First-principles data

KNaFeF4 (I4mm, No. 107), -1% uniaxial strain along [001] | PBEsol | average volume per atom 14.7 Å³ per atom
InGa5PAs5 (Cm, No. 8), -1.5% biaxial strain in the (010) plane | HSE06@PBE | calculated band-gap energy 0.95 eV
Ba3Ti2SnO9 (Cmmm, No. 65), at 10 GPa | r²SCAN | unit cell dimension a 5.617 Å | unit-cell edge length b 16.85 Å | c lattice constant 3.983 Å | D_calc 6.787 g cm⁻³ | average nearest-neighbor distance 2.122 Å
CsCl-type RbBr (Pm-3m, No. 221), +2.25% uniaxial strain along [110] | PBE | average volume per atom 37.3 Å³ per atom; vs experiment: unstrained RbBr (Fm-3m): volume 40.65 Å³/atom (diffraction)
ZrTi2Cd2Sn2 (Fmmm) | PET-MAD-S 1.6 (machine-learned potential) | bulk elastic modulus 95 GPa
GeSb2S4, two-dimensional structure, -1% biaxial strain in its plane | rev-vdW-DF2 | calculated minimum vertical band gap 0.471 eV
TiNbN2 (P2/m, No. 10) | PBE | average volume per atom 10.2 Å³ per atom
CaZnGeSb2 (P-6m2, No. 187) | TPSS (remark: doubtful: it includes the strain energy of another functional's geometry) | formation enthalpy -0.25 eV/atom
PtCu2Al (C2/m, No. 12), -2% uniaxial strain along [100] | PBE | mean density of states in a window of roughly ±0.2 eV centred on EF 0.308 states/eV per atom | mean Fermi velocity ⟨vF⟩ 8.249 10⁵ m/s | strain energy 2.023 meV per atom | uniaxial stress (+ tensile, − compressive) -2.551 GPa
t-HfO2 | PBE | average volume per atom 11.3 Å³ per atom; vs experiment: HfO2 (P21/c): volume 11.53 Å³/atom (diffraction)
HfMoTi2O8 (C222, No. 21) | PET-OMat-S (machine-learned potential) | average volume per atom 12.8 Å³ per atom
Zn3InScO6 (R3m, No. 160) | r2SCAN+D3(BJ) | average volume per atom 12.3 Å³ per atom
GaP (P63/mmc, No. 194) | WC (remark: doubtful: it includes the strain energy of another functional's geometry) | energy difference ΔE with respect to the zincblende phase 391.3 meV per atom
InAl5N6 (Cm), +2.4% biaxial strain in the (100) plane, other dimensions held | r²SCAN | strain energy 17.47 meV per atom | average in-plane stress (tensile positive) 10.21 GPa
Fe6PdPt (P4/mmm, No. 123) | EAM (force field) | Voigt–Reuss–Hill shear modulus 42.80 GPa | VRH-averaged elastic modulus E 117.1 GPa | elastic stiffness c11 169.1 GPa | elastic stiffness c12 136.9 GPa | elastic stiffness c13 138.4 GPa | elastic stiffness c33 167.6 GPa
tetragonal AgI | SevenNet-0+D3(BJ) (machine-learned potential) | average volume per atom 29.6 Å³ per atom; vs experiment: AgI (P6mm): volume 34.45 Å³/atom (diffraction)